crystal & space group & case & theory & remark & result & lab value \\
\hline
orthorhombic CdMg3S3Se & Pmm2 & - & HSE & - & calculated smallest direct gap 3.441 eV & - \\
hexagonal beryllia & P6_3/m & at 4.5 GPa & DD-r²SCANH & - & calculated smallest direct gap 10.47 eV & BeO (wurtzite, P63mc) at ambient pressure: band gap 10.6 eV \\
tetragonal CuIn2PS2 & I-4m2 & - & B1WC & - & calculated smallest direct gap 0.813 eV & - \\
triclinic KB3S5 & P1 & -2.4% uniaxial deformation along [010] & evGW0@r²SCAN & - & calculated smallest direct gap 4.594 eV & - \\
CsSrCO3F & P-6m2 & +1.5% biaxial strain in the (11-20) plane & HSE & - & calculated smallest direct gap 5.987 eV & - \\
SnGeSi6 & Pm & - & r²SCAN+SOC & doubtful: the gap is so narrow that the bands may be crossed or inverted & calculated smallest direct gap 0.254 eV & - \\
orthorhombic silicon dioxide & Pnma & - & DD-PBE0 & - & calculated smallest direct gap 9.752 eV & SiO2 (P42/mnm): optical gap 8.75 eV (single crystal, 290 K, optical absorption threshold) \\
tetragonal In2Al2SbAs3 & P-4m2 & +0.75% uniaxial deformation along [001] & HSE & - & calculated smallest direct gap 0.988 eV; energy relative to the unstrained cell 0.283 meV/atom; uniaxial stress, positive in tension 0.449 GPa & - \\
hexagonal lithium telluride & P6_3/mmc & - & rSCAN & - & calculated smallest direct gap 2.977 eV & - \\
monoclinic Mo3S3Se2Te & Cm & +0.75% (001) biaxial strain & DFT-LDA & - & calculated smallest direct gap 1.184 eV & - \\
trigonal LiYSeTe & P3m1 & in the unit cell of LiScSeTe & DD-PBE0 & - & calculated smallest direct gap 3.035 eV & - \\
BiSI & P21/m & - & DD-RSH-CAM & - & calculated smallest direct gap 2.726 eV & BiSI (Pnma): smallest direct gap 1.63 eV (room-temperature photoluminescence peak) \\
α-boron & R-3m & +1.2% (0001) biaxial strain & HISS & - & calculated smallest direct gap 2.937 eV & B (amorphous): smallest direct gap 2.08 eV (298 K, onset of direct absorption, tentative assignment, 0.37 um film, optical absorption) \\
MgCN2 & I-42d & - & DD-r²SCANH & - & calculated smallest direct gap 7.516 eV & - \\
monoclinic ScLu2AlO6 & C2/m & in the unit cell of ScIn2AlO6 & DD-r²SCANH & - & calculated smallest direct gap 6.561 eV & - \\
cubic potassium hexafluorotantalate & Fm-3m & in the unit cell of TlTaF6 & r²SCAN0 & - & calculated smallest direct gap 9.866 eV & - \\
monoclinic Cu2Ga2GeO6 & C2/m & at 9 GPa & DD-r²SCANH & - & calculated smallest direct gap 3.591 eV & - \\
tetragonal YCuOSe & P4/nmm & - & HSE & - & calculated smallest direct gap 2.426 eV & optical gap 2.58 eV (polycrystal, bulk sample) \\
monoclinic InGaAl4P2As4 & Cm & - & HISS+SOC & - & calculated smallest direct gap 2.821 eV; hole mass (harmonic mean over directions) 0.259 m_e & - \\
orthorhombic InGa3PAs3 & Amm2 & - & HSE & - & calculated smallest direct gap 0.833 eV & - \\
pyrite-type GeN2 & - & +1.5% (001) biaxial strain & r²SCAN-L & - & calculated smallest direct gap 2.720 eV & - \\
monoclinic Cu4SnSiS6 & Cm & - & GW (G0W0 from PBEsol) & - & calculated smallest direct gap 0.986 eV & Cu2Sn0.5Si0.5S3 (alloy, Cc): band gap 1.4 eV \\
rhombohedral In2As2STe5 & R3m & - & B3PW91 & - & calculated smallest direct gap 1.308 eV & - \\
MgSe & P42/mnm & +1.6% biaxial strain in the (100) plane, other dimensions held & GW (G0W0 from HSE06) & - & calculated smallest direct gap 4.410 eV & unstrained MgSe (zinc blende, F-43m): band gap 4.05 eV (300 K) \\